Simulation summary

Compound  Symmetry  Case  observed  Theory  Remark  Result
Sn3Bi2Se3Te3  C2/m  +3% (010) biaxial strain  -  EV93  -  density of states within about 0.4 eV of the Fermi energy 0.307 states/eV per atom
intermetallic Nb6W5Ni  Immm  -  -  DFT-PBEsol  -  density of states within about 0.4 eV of the Fermi energy 0.735 states/eV per atom; polycrystalline shear modulus in the Voigt-Reuss-Hill approximation 93.84 GPa; modulus of elasticity (Hill average) 249.0 GPa; isotropic Poisson ratio (VRH) 0.327; vL (polycrystal) 5.264 km s⁻¹; polycrystalline transverse sound velocity 2.672 km s⁻¹
barium chromium oxide (Ba3Cr2O8)  R-3m  +2.25% (10-10) biaxial strain  -  DFT (LDA)  -  density of states within about 0.4 eV of the Fermi energy 0.404 states/eV per atom; near-EF spin polarization 92.29 %; maximum spin magnetic moment on a single atom 0.840 μ_B; E(ε) − E(0) 6.846 meV/atom; average in-plane stress (tensile positive) 3.117 GPa
SrCuBr4  I4/mcm  -  -  DFT-PBEsol  -  density of states within about 0.4 eV of the Fermi energy 0.368 states/eV per atom; near-EF spin polarization -2.09 %; maximum spin magnetic moment on a single atom 0.201 μ_B
gupeiite (Fe3Si)  -  collinear AFM, moments changing sign from one (110) plane to the next  Fe3Si (Fm-3m): ordered moment = 1.2 μB (for Fe)  MS1  -  density of states within about 0.4 eV of the Fermi energy 0.791 states/eV per atom; maximum spin magnetic moment on a single atom 2.146 μ_B; energy difference E − E(FM start) 40.11 meV per Fe atom
zinc chromium sulfide (Zn2CrS4)  Aem2  -  -  rev-vdW-DF2  -  density of states within about 0.4 eV of the Fermi energy 0.308 states/eV per atom; near-EF spin polarization 95.27 %; maximum spin magnetic moment on a single atom 2.015 μ_B; configurational energy (I-42m ordering taken as zero) 94.36 meV/atom
In6PN2Sb3  Cm  -  -  DFT (r2SCAN)  -  density of states within about 0.4 eV of the Fermi energy 0.179 states/eV per atom
intermetallic Mo6Ni7  R-3m  -  -  DFT (r2SCAN)  -  density of states within about 0.4 eV of the Fermi energy 1.134 states/eV per atom
Sn3Si3C4Ge2  P3m1  under 4 GPa pressure  -  DFT (r2SCAN)  -  density of states within about 0.4 eV of the Fermi energy 0.124 states/eV per atom
Mn5Ga3  I4/mcm  -  -  DFT (r2SCAN)  -  density of states within about 0.4 eV of the Fermi energy 0.444 states/eV per atom; near-EF spin polarization -46.49 %; maximum spin magnetic moment on a single atom 3.748 μ_B
UIr  P21/c  +4.5% uniaxial strain along [010]  unstrained UIr (P21/c): ordered moment = 0.6 μB (for U)  hybrid DFT (HSE06)  -  density of states within about 0.4 eV of the Fermi energy 0.583 states/eV per atom; near-EF spin polarization 22.15 %; maximum spin magnetic moment on a single atom 1.850 μ_B
WMo2VO8  P2/m  -  -  TM  -  density of states within about 0.4 eV of the Fermi energy 0.468 states/eV per atom
strontium titanium iron oxide (Sr3TiFe2O9)  P4/mmm  uniaxial strain ∥ [110]: +0.8%  -  DFT (r2SCAN)  -  density of states within about 0.4 eV of the Fermi energy 0.110 states/eV per atom; near-EF spin polarization 27.79 %; maximum spin magnetic moment on a single atom 3.413 μ_B; E(ε) − E(0) 0.546 meV/atom; σ (uniaxial, tension positive) 2.183 GPa
VMo2Si3C6  P3m1  uniaxial strain ∥ [1-100]: +2%  -  DFT (r2SCAN)  -  density of states within about 0.4 eV of the Fermi energy 0.298 states/eV per atom; E(ε) − E(0) 4.288 meV/atom; σ (uniaxial, tension positive) 6.055 GPa
intermetallic TaV3Cu2  C2/m  -  -  DFT-PBEsol  -  density of states within about 0.4 eV of the Fermi energy 0.887 states/eV per atom; configurational energy (Amm2 ordering taken as zero) -1.614 meV/atom
In5B3As5Sb3  R3m  -  -  DFT (r2SCAN)  -  density of states within about 0.4 eV of the Fermi energy 0.175 states/eV per atom
Zr3Ru3Si2Ge  P-62m  P-62m order with 42% unlike pairs  -  HSE03  -  density of states within about 0.4 eV of the Fermi energy 0.380 states/eV per atom
Ga2Al4As3N3  P3m1  -  -  DFT-PBEsol  -  density of states within about 0.4 eV of the Fermi energy 0.132 states/eV per atom
barium nickel platinum phosphide (Ba2Ni3PtP8)  P-4m2  -  -  hybrid DFT (HSE06)  -  density of states within about 0.4 eV of the Fermi energy 0.261 states/eV per atom
intermetallic Zr4AlIn  Pmma  -  -  DFT (r2SCAN)  -  density of states within about 0.4 eV of the Fermi energy 0.916 states/eV per atom; configurational energy (P-6m2 ordering taken as zero) -0.841 meV/atom
La2CoGa8  P4/mmm  -  -  DFT-PBEsol  -  density of states within about 0.4 eV of the Fermi energy 0.406 states/eV per atom
intermetallic Mn3Rh  P-4m2  applied [001]–[110] shear of +5.4%  unstrained Mn3Rh (cubic, Pm-3m): ordered moment = 3.5 μB (for Mn, 4.2 K)  DFT-PBEsol  -  density of states within about 0.4 eV of the Fermi energy 1.105 states/eV per atom; maximum spin magnetic moment on a single atom 2.040 μ_B; E(ε) − E(0) 17.14 meV/atom; stress in shear 8.558 GPa
La4Zr3TiBi2Sb2  C2  -  -  r²SCAN+D3(BJ)-ATM  -  density of states within about 0.4 eV of the Fermi energy 0.854 states/eV per atom; near-EF spin polarization -23.65 %; maximum spin magnetic moment on a single atom 1.634 μ_B
SbGaN2  P-3m1  -  -  optPBE-vdW  -  density of states within about 0.4 eV of the Fermi energy 0.184 states/eV per atom
intermetallic TaCu3Al2  P63/mmc  -  -  hybrid DFT (HSE06)  -  density of states within about 0.4 eV of the Fermi energy 0.258 states/eV per atom
L12 Ni3Ge  Pm-3m  -  -  r²SCAN+rVV10  -  density of states within about 0.4 eV of the Fermi energy 0.642 states/eV per atom
Ca2PdPt5Al4  Cmmm  -  -  vdW-DF-cx  doubtful  density of states within about 0.4 eV of the Fermi energy 0.261 states/eV per atom
intermetallic NbW2Mo8  C2/m  -2.4% (010) biaxial strain  -  HSE03  -  density of states within about 0.4 eV of the Fermi energy 0.431 states/eV per atom; E(ε) − E(0) 34.64 meV/atom; average in-plane stress (tensile positive) -15.16 GPa
ZrSnPtSe3Te3  Cm  +2.4% biaxial strain in the (100) plane  -  rVV10  -  density of states within about 0.4 eV of the Fermi energy 0.331 states/eV per atom; E(ε) − E(0) 8.932 meV/atom; average in-plane stress (tensile positive) 2.121 GPa
zinc silver bismuth antimonide (Zn4Ag4Bi3Sb)  I4mm  -  -  DFT (r2SCAN)  doubtful: it relaxed to a cell whose proportions differ from the given one's by over 8%  density of states within about 0.4 eV of the Fermi energy 0.321 states/eV per atom
Zr3IrCoNiAl3  P-62c  -  -  mBEEF  -  density of states within about 0.4 eV of the Fermi energy 0.500 states/eV per atom; configurational energy (P-6 ordering taken as zero) 3.863 meV/atom
HfWSi2C4  P3m1  P3m1 order with 30% unlike pairs  -  WC  -  density of states within about 0.4 eV of the Fermi energy 0.320 states/eV per atom